Computed values

Within GGA-PBE, cubic NbN (Fm-3m) is found to have an atomic volume of 10.7 A^3/atom. As measured, it has a volume of 10.57 Å³/atom (diffraction).

Within r²SCAN, monoclinic Ta3VO10 (Pm) (remark: doubtful) is found to have an electron effective mass m* of 3.20 m₀.

Within GGA-PBE, rhombohedral ordered Cd0.5Hg0.5S0.5Se0.5 (R3m) (pressurized to 1 GPa) is found to have a frequency of the lowest Γ-point optical mode (negative values denote imaginary frequencies) of 26.34 cm⁻¹.

zinc-blende CdTe was studied in DFT-LDA, where its calculated min. direct gap equals 0.646 eV. As measured, it has a band gap of 1.5 eV (zinc blende).

orthorhombic VTa2NbS8 (Pmmm) (ε_biax = -3% in the (001) plane) was studied in PET-OMat-S (machine-learned potential), where its strain energy per atom equals 32.37 meV/atom and its ⟨σ∥⟩ (tension positive) equals -9.331 GPa.

Within SevenNet-0+D3(BJ) (machine-learned potential), trigonal Ga3YN4 (P3m1) is found to have an atomic volume of 13.1 A^3/atom.

HfWSe5 (Pmn21) (at 2.5 GPa) was studied in GGA-PBE, where its length of lattice vector a equals 4.870 angstrom, its cell parameter along the b axis equals 5.062 angstrom, its lattice parameter c equals 16.65 angstrom, its density equals 6.126 g/cm^3 and its mean NN distance equals 2.437 angstrom.

Within RPBE, tetragonal MoGeSi (I4mm) is found to have an atomic volume of 14.7 A^3/atom.

Within GGA-PBE, trigonal Pb2SnSe3 (P-3m1) is found to have a bulk modulus of 47 GPa.

LaMoN3 (P4mm) was studied in optB86b-vdW, where its electronic density of states near the Fermi level (within about 0.2 eV) equals 0.098 states/eV per atom.

Within B3PW91, trigonal Al3NP2 (P3m1) is found to have a calculated min. direct gap of 1.311 eV.

Sr2ZrRuO6 (Amm2) (at 2 GPa) was studied in r²SCAN, where its spin polarization around the Fermi energy equals -85.28 %.

BaCo2As2 (I4/mmm) (+1.5% biaxial strain in the (001) plane) was studied in GGA-PBEsol, where its net magnetic moment μ equals 0.13 μB per atom.

A sheet of ordered InGa0.5Al0.5Se3 (biaxial in-plane strain ε = +3%) was studied in revPBE+D3(BJ), where its directionally averaged hole effective mass (harmonic mean) equals 0.547 m₀.

Within BLYP+D3, monoclinic ordered GaSb0.75As0.25 (Cm) (ε_biax = +1% in the (001) plane) (remark: doubtful: the gap is so narrow that the bands may be crossed or inverted) is found to have a calculated min. direct gap of 0.051 eV. In experiments on unstrained GaSb0.75As0.25 (alloy, F-43m), the band gap is 0.68 eV (polycrystal, 300 K, optical).

W2TeO9 (Cmmm) (+1.5% shear strain between [100] and [001]) was studied in GGA-PBE, where its strain energy per atom equals 0.641 meV/atom and its shear stress σs equals 0.903 GPa.

3R-WS2 (R3m) (ε_biax = +2% in the (10-10) plane) was studied in SevenNet-l3i5+D3(BJ) (machine-learned potential), where its frequency of the lowest Γ-point optical mode (negative values denote imaginary frequencies) equals 240.6 cm⁻¹.

rhombohedral ordered Sn0.25Ge0.75Te (R-3m) was studied in GGA-PBEsol, where its formation enthalpy equals -0.13 eV per atom.

Within HSE03, 1T-HfSe2 (P-3m1) (-4.5% biaxial strain in the (0001) plane) (remark: doubtful: the step to a band edge, which was taken from another method's bands, may not hold here) is found to have a calculated bandgap of 0.00 eV. In experiments on HfSe2 (P-3m1), the band gap is 1.13 eV (n-type).

orthorhombic ordered Ge0.5Si0.5O2 (Cmmm) (pressurized to 8 GPa) was studied in GW (G0W0 from PBE), where its calculated bandgap equals 5.57 eV.

triclinic MnIrB2P2 (P1) (pressurized to 4 GPa) was studied in r²SCAN (remark: doubtful: the cells may differ in a second way, such as a distortion that only some of them made, so their differences needn't come from the stated change), where its electronic density of states near the Fermi level (within about 0.2 eV) equals 0.104 states/eV per atom.

Within r2SCAN+D3(BJ), Li2PdO2 (Immm) (+1% biaxial strain in the (100) plane) is found to have an average high-frequency dielectric constant of 4.856.

Within GGA-PBEsol, NiAs-type SnCu (P6_3/mmc) (pressurized to 9 GPa) is found to have a basal-plane ρλ of 8.444 10⁻¹⁶ Ω m² and a ρλ along the c-axis of 10.36 10⁻¹⁶ Ω m².

Within GFN1-xTB (tight binding), rhombohedral ordered Ge0.1Si0.9 (R3m) is found to have a directionally averaged hole effective mass (harmonic mean) of 0.288 m₀, a Hill-averaged shear modulus GH of 45.38 GPa, a polycrystalline Young's modulus (Hill) of 115.2 GPa, a c11 of 150.7 GPa and a c12 of 53.42 GPa.

Within rev-vdW-DF2, TaPtSe2Te2 (P3m1) is found to have a formation enthalpy of -0.39 eV per atom.

Within GGA-PBEsol, tetragonal KBiZr2O6 (P4/mmm) is found to have a density of 6.294 g/cm^3, a mean NN distance of 2.215 angstrom, a length of lattice vector a of 4.104 angstrom, a lattice parameter c of 8.248 angstrom and an avg. NN distance at the Bi site (12 neighbors) of 2.779 angstrom.

Within GGA-PBE, cubic NiCr2Se4 (Fd-3m) (uniaxial [001] strain of -0.75%) (remark: doubtful) is found to have an atomic volume of 19.5 A^3/atom.

Within GGA-PBE, hexagonal CoFe (P-6m2) (-1.5% equibiaxial strain in (0001), other strain components zero) is found to have a net magnetic moment μ of 1.98 μB per atom. Measurements on unstrained CoFe (Pm-3m) find a saturation moment per atom of 2.4 μB (nearly complete atomic order).

Within PET-OMat-S (machine-learned potential), Sr5Si3 (I4/mcm) (+0.5% biaxial strain in the (001) plane) is found to have an atomic volume of 32.7 A^3/atom. Experiment gives unstrained Sr5Si3 (I4/mcm) a volume of 32.17 Å³/atom (298 K, diffraction).

MgCdZn2Te4 (Pm) (-2.25% biaxial strain in the (001) plane, other dimensions held) was studied in GGA-PBE, where its electron effective mass m* equals 0.10 m₀.

cubic HfSiO4 (F-43m) was studied in GGA-PBEsol (remark: doubtful), where its frequency of the lowest Γ-point optical mode (negative values denote imaginary frequencies) equals 40.32 cm⁻¹.

rhombohedral TiYSc2O6 (R32) was studied in GGA-PBE, where its atomic volume equals 12.5 A^3/atom.